trigonal Se [P3121] / DFT-PBEsol / incompressibility 29 GPa [experimental value: bulk modulus = 8.3 GPa (298 K)]
rhombohedral Mg6SSe5 [R3] / DFT-PBEsol / incompressibility 49 GPa
hexagonal Ta-W-Co compound TaWCo6 [P-6m2] / PET-OMat-S (machine-learned potential) / incompressibility 243 GPa
monoclinic Li3Mn3SbO8 [C2/m] / MACE-MPA-0 (machine-learned potential) / incompressibility 87 GPa
Pt / DFT-PBE / incompressibility 250 GPa [experimental value: bulk modulus = 275.3 GPa]
Mg3PdNi8 [P-4m2] / SevenNet-l3i5 (machine-learned potential) / incompressibility 140 GPa
Ga2AsSb [P-4m2], on the lattice of In2AsSb / vdW-DF-cx / incompressibility 18 GPa
Cu [Fm-3m] / DFT (LDA) / incompressibility 190 GPa [experimental value: bulk modulus = 137.8 GPa]
monoclinic Mn-Mo-Ga compound MnMoGa2 [P21/m] / MACE-MPA-0 (machine-learned potential) / incompressibility 114 GPa
orthorhombic Fe-Co-Ni-Ag compound FeCo2Ni4Ag [Pmm2] / MACE-MPA-0 (machine-learned potential) / incompressibility 178 GPa
Pd2Ni2GeSi [P-6m2] / MACE-MPA-0 (machine-learned potential) / incompressibility 168 GPa
willemite-II Si3N4 [I-43d] / non-SCC DFTB (tight binding) / incompressibility 346 GPa [experimental value: Si3N4 (P63/m): bulk modulus = 270 GPa (equation of state)]
rhombohedral MoCo3GeSi3 [R3] / PET-OMat-S (machine-learned potential) / incompressibility 171 GPa
Nb4VN5 [R-3m] / PET-OMat-S (machine-learned potential) / incompressibility 276 GPa
Si / DFT-r2SCAN / incompressibility 98 GPa [experimental value: bulk modulus = 98 GPa (cubic diamond, 298 K)]
triclinic TiSn2SiO8 [P-1] / DFT-PBEsol / incompressibility 212 GPa
orthorhombic ruthenium palladium germanide (RuPdGe2) [Pmc21] / PET-OMAD-S (machine-learned potential) / incompressibility 164 GPa
trigonal cadmium mercury sulfide (CdHgS2) [P3m1] / Stillinger-Weber (force field) / incompressibility 65 GPa
hexagonal-diamond Ge [P63/mmc] / Tersoff (force field) / incompressibility 76 GPa [experimental value: Ge (phase not stated): bulk modulus = 76.8 GPa (73 K, cubic, from single-crystal elastic constants)]
monoclinic Y2Sc2AlInP6 [P2/m] / MACE-MPA-0 (machine-learned potential) / incompressibility 89 GPa
orthorhombic lithium cobalt oxide (LiCo2O4) [Imma] / PET-OMat-S (machine-learned potential) (remark: not the ground state) / incompressibility 121 GPa
L12 NbRu3 [Pm-3m] / DFT-PBEsol / incompressibility 297 GPa
cubic nickel zinc silicide (Ni2ZnSi) [Fm-3m] / PET-OMat-S (machine-learned potential) / incompressibility 171 GPa
rhombohedral platinum nickel silicide (PtNiSi4) [R-3m] / PET-OMat-S (machine-learned potential) / incompressibility 136 GPa